Q: What does DFT-PBE give for beta1-Ni$_3$Si?
A: The isotropic shear modulus is 104 GPa, the isotropic Young's modulus is 268 GPa, the isotropic Poisson's ratio is 0.292, the elastic constant C11 is 311 GPa, the elastic constant C12 is 166 GPa and the elastic constant C13 is 166 GPa.
When Ni3Si (Pm-3m) is measured, the Young's modulus is 139.3 GPa.

Q: What does revPBE+D3 give for NaSmP$_2$S$_6$ (P2$_1$/c)?
A: The volume is 20.6 Å³/atom.
In the lab, NaSmP2S6 (P21/c) shows a volume of 21.80 Å³/atom (diffraction).

Q: What does r²SCAN+D4 give for tetragonal CsPb$_2$Br$_5$ (I4/mcm)?
A: The energy of formation is -1.34 eV/atom.

Q: What does DFT (LDA) give for perovskite KMgF$_3$ (Pm$\bar{3}$m) (remark: the highest polar mode's)?
A: The TO phonon at Γ is 513 cm⁻¹.

Task: estimate the revPBE+D3 result for stibnite Sb$_2$S$_3$.
Answer: bulk modulus 40 GPa
Experiment gives it a bulk modulus of 26.9 GPa.

Task: estimate the BEEF-vdW result for LaVI5O16 (P21/c).
Answer: spin moment of V 0.69 μB

Task: estimate the rev-vdW-DF2 result for orthorhombic ZnSb (Pbca).
Answer: lattice constant a 6.269 Å, lattice constant b 7.764 Å and lattice constant c 8.149 Å
Experiment gives ZnSb (Pbca) a = 6.205, b = 7.746, c = 8.103 Å (orthorhombic ZnSb, 300 K, powder XRD, on the paper's own axes).

Task: estimate the BEEF-vdW result for ZnBr$_2$ (I4$_1$/acd).
Answer: energy of formation -0.93 eV/atom
Measurements on it find a formation enthalpy of -328 kJ/mol (298 K).

Task: estimate the AM05 result for Ta$_4$AlC$_3$ (P6$_3$/mmc).
Answer: volume 12.6 Å³/atom
Measurements on it find a volume of 12.64 Å³/atom (293 K, diffraction).

Task: estimate the B3LYP result for monoclinic CrCl$_3$ (cell and atomic positions from r²SCAN+U+rVV10).
Answer: calculated band gap 4.10 eV
In the lab, it shows an optical gap of 3.1 eV (monoclinic layered, optical transmission).

Q: What does DFT-r2SCAN give for Cs$_2$W$_3$O$_9$(TeO$_3$) (P6$_3$)?
A: The isotropic shear modulus is 29.6 GPa, the isotropic Young's modulus is 75.7 GPa, the isotropic Poisson's ratio is 0.278, the elastic constant C11 is 157 GPa, the elastic constant C12 is 63.9 GPa and the elastic constant C13 is 29.6 GPa.

Q: What does revPBE give for orthorhombic Ta$_3$N$_5$?
A: The calculated band gap is 1.27 eV.

Q: What does DFT-r2SCAN give for perovskite KCoF$_3$ (Pm$\bar{3}$m)?
A: The cohesive energy is 4.26 eV per atom.

Q: What does HISS give for Pb4Ga4GeS12 (P-421c) (on the r2SCAN structure)?
A: The calculated band gap is 3.43 eV.
In experiments on it, the band gap is 2.35 eV (optical spectrum).

Q: What does HSE06+D3 give for rocksalt ZrN (Fm$\bar{3}$m)?
A: The elastic constant C33 is 645 GPa, the elastic constant C44 is 136 GPa and the elastic constant C66 is 136 GPa.
In experiments on it, the C44 is 138 GPa (rock salt).

Task: estimate the rVV10 result for Er (P63/mmc) (remark: 4f moments left out).
Answer: spin moment of Er 0.00 μB
When it is measured, the ordered moment is 9 μB (hcp, for Er, neutron diffraction).